{"formula": "forsterite (magnesium orthosilicate)", "case": "no spin", "xc": "r²SCAN+U", "cell volume per atom [Å^3/atom]": 10.3, "measured": "Mg2SiO4 (Pnma): volume = 10.36 Å³/atom (295 K, diffraction)"}
{"formula": "monoclinic Ru₂O₅", "sg": "#15", "xc": "r2SCAN", "cell volume per atom [Å^3/atom]": 10.6}
{"formula": "hexagonal BeErRbO₃", "sg": "#194", "xc": "HSE06", "remark": "4f levels left out", "computed electronic band gap [eV]": 5.03}
{"formula": "orthorhombic CrKPO₄", "sg": "#31", "xc": "r2SCAN", "theoretical density [g/cm3]": 2.92, "cohesive energy per atom [eV atom⁻¹]": 5.02}